Computed values

an yttrium niobate(100) slab (P2₁) (10.2 Å thick layer) was studied in DFT-PBEsol, where its calculated electronic band gap equals 2.72 eV. In the lab, bulk YNbO4 (C2/c) shows an optical gap of 4.4 eV (luminescence excitation spectrum).

titanium dioxide-II was studied in GLLB-SC, where its calculated electronic band gap equals 4.67 eV. Experimentally, TiO2 (Pbcn) has an optical gap of 3.18 eV (nanostructure, roughly, taken as an indirect gap, at an unstated temperature, by EELS and diffuse reflectance, on a nanocrystalline powder).

Within DFT-PBE, NiAs-type PtSn (P63/mmc) is found to have a calculated electronic band gap of 0.00 eV. In the lab, it shows a band gap of 0 eV (B8_1, a metal, no gap).

Within HSE06@PBE, PbSiC2 (P3m1) is found to have a calculated electronic band gap of 0.99 eV.

HfO₈PbSiZr (I-4m2) was studied in HSE06@PBE, where its calculated electronic band gap equals 3.87 eV.

a rock-salt lutetium bismuthide(001) slab (Fm-3m) (9.3 Å thick layer) was studied in DFT-PBEsol, where its calculated electronic band gap equals 0.00 eV. When bulk LuBi (Fm-3m) is measured, the band gap is 0 eV (metallic, no gap).

Within HSE06@PBE, a (010) film of InGaN2 (about 12 Å thick (on the ordered crystal's own axes), with Y for the outermost In) is found to have a calculated electronic band gap of 1.66 eV.

Within HSE06@PBE, a 2D sheet of SSeSn (P2₁/m) (2 monolayers) is found to have a calculated electronic band gap of 1.55 eV. Measurements on SSeSn (alloy, P-3m1) find a band gap of 1.59 eV (nanostructure, diffuse reflectance).